## Li9BiSb2 [Immm, no. 71], +1.5% biaxial strain in the (001) plane
r2SCAN meta-GGA results
V/N: 18.4 Å³/atom

## Cu2CdSiS2Se2 [C2, no. 5]
HSE06 hybrid DFT results
V/N: 21.0 Å³/atom

## zinc-blende CdO
GGA-PBEsol results
V/N: 16.3 Å³/atom
measured: CdO (Fm-3m): volume = 12.95 Å³/atom (diffraction)

## Ti4CoCu [P4/mmm], +1% biaxial strain in the (110) plane
r2SCAN meta-GGA results
V/N: 15.0 Å³/atom